Simulation summary

crystal & space group & case & lab value & theory & remark & result \\
\hline
ThMnSe3 & Cmcm & - & volume = 23.95 Å³/atom (diffraction) & PBEsol & not the ground state & volume 22.7 A^3/atom \\
Ca2ScNbO6 & P4/mmm & - & - & PW91 & - & volume 13.3 A^3/atom \\
ZrTi₂N₃ & P3̄m1, no. 164 & - & - & PBEsol & - & volume 10.1 A^3/atom \\
In₂AlPAs₂ & P3m1, no. 156 & - & - & PBEsol & - & E_f -0.26 eV/atom \\
PtAu & R3̄m, no. 166 & - & - & PBEsol & - & volume 16.1 A^3/atom \\
Ti₄ZnPbC₂ & P6̄m2, no. 187 & - & - & PBE & - & unit cell dimension a 3.149 Å; unit-cell edge length c 13.85 Å; mass density 6.817 g/cm³; mean nearest-neighbor separation 2.341 Å; distance from titanium to the closest atom in its first coordination shell 2.130 Å; d_max from Ti to its first coordination shell 2.136 Å \\
Mg2Zn3O5 & Cm & +1.5% uniaxial strain along [100] & - & SevenNet-l3i5 (machine-learned potential) & - & volume 12.4 A^3/atom \\
ordered Hf₀.₂₅Zr₀.₂₅Ti₀.₅S₂ & P2/m, no. 10 & in the HfZrTi₂Se₈ lattice & - & HSEsol & - & calculated minimum direct band gap 1.398 eV \\
ordered Ge₀.₅Sn₀.₅SSe & - & 2D form & - & PBE+D3(BJ) & doubtful: the gap is so narrow that the bands may be inverted & hole eff. mass (directional harmonic avg.) 0.364 m0 \\
ordered ZnS₀.₆₂₅Se₀.₃₇₅ & P3m1, no. 156 & -1% biaxial strain parallel to (0001) & - & PBEsol & - & electron effective mass m* 0.14 m0 \\
ordered SrZr₀.₅Ti₀.₅O₃ & I4/m, no. 87 & - & - & r²SCAN+rVV10 & - & E_f -3.58 eV/atom \\
BaYMn2O6 & C2/m & - & - & PBE+U & - & unit cell dimension a 7.966 Å; b-axis lattice constant 7.753 Å; unit-cell edge length c 7.815 Å; ∠(a, c) of the conventional cell 90.40 deg \\
ordered K₀.₅Rb₀.₅Au & Fm3̄m, no. 225 & -2.4% biaxial strain parallel to (001) & - & r2SCAN & doubtful: so small a gap may close between the k-points & calculated electronic band gap 0.06 eV \\
ordered AlSe₀.₅S₀.₅ & P6̄m2, no. 187 & - & - & PET-OMat-S+D3(BJ) (machine-learned potential) & - & bulk modulus B0 32 GPa \\
lanthanum yttrium oxide (LaYO₃) & P3m1, no. 156 & - & - & PET-OMAD-S+D3(BJ) (machine-learned potential) & - & lowest ω_opt(Γ) (< 0 if imaginary) 144.8 cm⁻¹ \\
sodium nitrite (NaNO₂) & Imm2, no. 44 & [010] axis strained uniaxially by +1.6% & unstrained NaNO2 (Imm2): optical gap = 3.14 eV (single crystal, 298 K, approximate, optical absorption edge) & PBE & - & calculated minimum direct band gap 2.542 eV \\
ordered Ba₀.₅Ca₀.₅HfO₃ & I4mm, no. 107 & - & - & r2SCAN & - & calculated electronic band gap 4.29 eV \\
Zr₂MoRu₃Si₃ & Amm2, no. 38 & [100] axis strained uniaxially by -1% & - & r2SCAN & - & unit cell dimension a 3.684 Å; b-axis lattice constant 11.03 Å; unit-cell edge length c 6.720 Å; mass density 8.103 g/cm³; mean nearest-neighbor separation 2.528 Å; distance from silicon to the closest atom in its first coordination shell 2.384 Å \\
Ir₂PdNiGe₄ & Pm, no. 6 & - & - & PBE & - & electronic DOS in a window of about ±0.2 eV centered on the Fermi energy 0.232 states/eV per atom \\
BAlSb₂ & R3m, no. 160 & -0.5% biaxial strain parallel to (0001) & - & vdW-DF-C09 & - & electronic DOS in a window of about ±0.2 eV centered on the Fermi energy 0.046 states/eV per atom; energy difference ΔE with respect to the unstrained lattice 0.544 meV per atom; mean in-plane stress (negative in compression) -0.710 GPa \\
ordered Sn₀.₁Ge₀.₉ & R3m, no. 160 & [11̄00] axis strained uniaxially by -1.2% & - & PBEsol & doubtful: the k-mesh, or the interpolation on it, may be too coarse & electronic DOS in a window of about ±0.2 eV centered on the Fermi energy 0.046 states/eV per atom \\
ordered Cd₀.₅Hg₀.₅S₀.₅Se₀.₅ & P3m1, no. 156 & - & - & PBEsol & - & volume 26.8 A^3/atom \\
NaAgBrI & R3m, no. 160 & - & - & PBE+D3(BJ) & - & volume 27.5 A^3/atom \\
hexagonal vanadium diboride & - & [11̄00] axis strained by +1.6%, remaining dimensions unchanged & - & PBEsol & - & electronic DOS in a window of about ±0.2 eV centered on the Fermi energy 0.396 states/eV per atom; average vF 5.000 10⁵ m/s; energy difference ΔE with respect to the unstrained lattice 4.185 meV per atom; uniaxial stress σ (positive in tension) 10.62 GPa \\